Calculations on ZnTe (F-43m) with r2SCAN+D4 yield a volume of 28.2 Å³/atom. In the lab, it shows a volume of 28.22 Å³/atom (diffraction). With hybrid DFT (HSE06), we obtain for Tl2MgF4 (I4/mmm, no. 139) a calculated band gap of 4.63 eV.